{"formula": "Zr2MgO5", "sg": "No. 63", "xc": "a hybrid's calculation of manganese's light (HSE06 ΔSCF on r2SCAN+U's structure, scaled to measurement)", "energy of Mn²⁺'s emission [eV]": 1.868}